We ran r²SCAN+rVV10 on LaCuSe2 [P2/m, No. 10] and found that its V/N is 25 Å^3/atom. In experiments on LaCuSe2 (P21/c), the volume is 23.06 Å³/atom (diffraction). We ran r²SCAN on Mg6InBi [P4/mmm, No. 123] and found that its V/N is 23 Å^3/atom. We ran r²SCAN on Mg2Pd6BAs [P-1, No. 2] and found that its V/N is 16 Å^3/atom. When BaSrCu2 [P-6m2, No. 187] is calculated with r²SCAN+rVV10, the V/N is 33 Å^3/atom. We ran r²SCAN on TaV2B6 [P6/mmm, No. 191] and found that its V/N is 8 Å^3/atom. We ran r²SCAN on Mg2PtSn [Cmc2_1, No. 36] and found that its V/N is 20 Å^3/atom. We ran r²SCAN on Na2CuV2O4F6·2H2O [P2_1/c, No. 14] and found that its V/N is 10 Å^3/atom. When FeRh14Cu [Amm2, No. 38] is calculated with r²SCAN, the V/N is 14 Å^3/atom. We ran r²SCAN+rVV10 on CH3LaO7S [P4_3, No. 78] and found that its V/N is 11 Å^3/atom. Measurements on it find a volume of 11.18 Å³/atom (296 K, diffraction). When Y8Pd2Au [C2/m, No. 12] is calculated with r²SCAN, the V/N is 27 Å^3/atom. We ran r²SCAN+rVV10 on Li3CePa2Te6 [C2/m] and found that its V/N is 29 Å^3/atom. We ran r²SCAN on PdTi3Se6 [R-3, No. 148] and found that its V/N is 21 Å^3/atom.